Calculated properties

Li7N2Cl [R-3m], start: r²SCAN by G0W0 from r2SCAN -> G0W0-corrected r2SCAN minimum direct band gap 3.11 eV, G₀W₀/r²SCAN gap difference E<sub>g</sub>(direct) − E<sub>g</sub>(fundamental) 0.09 eV
tetragonal LiTlZn<sub>2</sub>S<sub>4</sub> [I-4], start: r²SCAN by G0W0 from r2SCAN -> G0W0-corrected r2SCAN minimum direct band gap 2.54 eV, G₀W₀/r²SCAN gap difference E<sub>g</sub>(direct) − E<sub>g</sub>(fundamental) 0.00 eV
monoclinic B<sub>2</sub>As [C2/m], start: r²SCAN by G0W0 from r2SCAN -> G0W0-corrected r2SCAN minimum direct band gap 2.73 eV, G₀W₀/r²SCAN gap difference E<sub>g</sub>(direct) − E<sub>g</sub>(fundamental) 0.23 eV
NaMoO2 [P-1], start: r²SCAN by G0W0 from r2SCAN -> G0W0-corrected r2SCAN minimum direct band gap 2.14 eV, G₀W₀/r²SCAN gap difference E<sub>g</sub>(direct) − E<sub>g</sub>(fundamental) 0.14 eV
tetragonal Cs<sub>4</sub>PdPb<sub>4</sub> [I-4], start: r²SCAN by G0W0 from r2SCAN -> G0W0-corrected r2SCAN minimum direct band gap 0.63 eV, G₀W₀/r²SCAN gap difference E<sub>g</sub>(direct) − E<sub>g</sub>(fundamental) 0.00 eV
hexagonal AuScO<sub>2</sub> [P6<sub>3</sub>/mmc], start: r²SCAN by G0W0 from r2SCAN -> G0W0-corrected r2SCAN minimum direct band gap 3.36 eV, G₀W₀/r²SCAN gap difference E<sub>g</sub>(direct) − E<sub>g</sub>(fundamental) 0.00 eV
ZnSc2S4 [Fd-3m] by G0W0 from r2SCAN -> G0W0-corrected r2SCAN minimum direct band gap 2.05 eV, G₀W₀/r²SCAN gap difference E<sub>g</sub>(direct) − E<sub>g</sub>(fundamental) 0.00 eV; vs experiment: band gap = 2.07 eV (powder, diffuse reflectance)
BiTeI [P3m1], start: r²SCAN by G0W0 from r2SCAN -> G0W0-corrected r2SCAN minimum direct band gap 1.89 eV, G₀W₀/r²SCAN gap difference E<sub>g</sub>(direct) − E<sub>g</sub>(fundamental) 0.04 eV; vs experiment: BiTeI (P-3m1): band gap = 0.38 eV
monoclinic lithium beryllium phosphate [P2<sub>1</sub>/c] by G0W0 from r2SCAN -> G0W0-corrected r2SCAN minimum direct band gap 10.13 eV, G₀W₀/r²SCAN gap difference E<sub>g</sub>(direct) − E<sub>g</sub>(fundamental) 0.00 eV
LaWN3 [R3c] by G0W0 from r2SCAN -> G0W0-corrected r2SCAN minimum direct band gap 2.12 eV, G₀W₀/r²SCAN gap difference E<sub>g</sub>(direct) − E<sub>g</sub>(fundamental) 0.18 eV; vs experiment: smallest direct gap = 2.2 eV (powder)
rhombohedral Ag<sub>2</sub>TiBr<sub>6</sub> [R-3] by G0W0 from r2SCAN -> G0W0-corrected r2SCAN minimum direct band gap 2.21 eV, G₀W₀/r²SCAN gap difference E<sub>g</sub>(direct) − E<sub>g</sub>(fundamental) 0.06 eV
cubic potassium hexafluoroantimonate [Fm-3m] by G0W0 from r2SCAN -> G0W0-corrected r2SCAN minimum direct band gap 11.52 eV, G₀W₀/r²SCAN gap difference E<sub>g</sub>(direct) − E<sub>g</sub>(fundamental) 0.00 eV
cubic lithium orthovanadate [P-43m], start: r²SCAN by G0W0 from r2SCAN -> G0W0-corrected r2SCAN minimum direct band gap 8.44 eV, G₀W₀/r²SCAN gap difference E<sub>g</sub>(direct) − E<sub>g</sub>(fundamental) 0.19 eV; vs experiment: Li3VO4 (Pmn21): optical gap = 3.87 eV (single crystal, UV-visible transmission edge)
cubic Ba<sub>2</sub>AuSb [Fm-3m], start: r²SCAN by G0W0 from r2SCAN -> G0W0-corrected r2SCAN minimum direct band gap 1.52 eV, G₀W₀/r²SCAN gap difference E<sub>g</sub>(direct) − E<sub>g</sub>(fundamental) 0.35 eV
triclinic WMoO<sub>6</sub> [P1] by G0W0 from r2SCAN -> G0W0-corrected r2SCAN minimum direct band gap 3.75 eV, G₀W₀/r²SCAN gap difference E<sub>g</sub>(direct) − E<sub>g</sub>(fundamental) 0.04 eV
CsZn4P3 (cesium zinc phosphide) [No. 123], start: r²SCAN by G0W0 from r2SCAN -> G0W0-corrected r2SCAN minimum direct band gap 0.97 eV, G₀W₀/r²SCAN gap difference E<sub>g</sub>(direct) − E<sub>g</sub>(fundamental) 0.00 eV